How well do first-principles methods describe RbDyO2 (R-3m)?

Volume: calculated: GGA-PBEsol 16.71 Å³/atom; r²SCAN 17.06 Å³/atom; GGA-PBE 17.5 Å³/atom; SevenNet-0 (machine-learned potential) 17.51 Å³/atom; PET-OMat-S (machine-learned potential) 17.51 Å³/atom | expt.: 16.96 Å³/atom (diffraction)
Lattice constant c: calculated: GGA-PBEsol 19.32 Å | expt.: 19.4 Å (diffraction)
Lattice constant a: calculated: GGA-PBEsol 3.461 Å | expt.: 3.48 Å (diffraction)